Simulation summary

Crystal & Symmetry & System & Theory & Volume [Å³/atom] & experiment \\
\hline
B2NP & P-6m2 & - & rev-vdW-DF2 & 13.2 & - \\
PbAg2GeO4 & P-3m1, trigonal & under an applied pressure of 6 GPa & DFT (LDA) & 13.7 & - \\
B1 NdS & - & under uniaxial strain of +2.4% in the [001] direction & DFT-PBE & 24.7 & unstrained NdS (Fm-3m): volume = 23.33 Å³/atom (diffraction) \\
Zn3Hg3Pb2S8 & P3m1, trigonal & - & DFT-PBE & 26.1 & - \\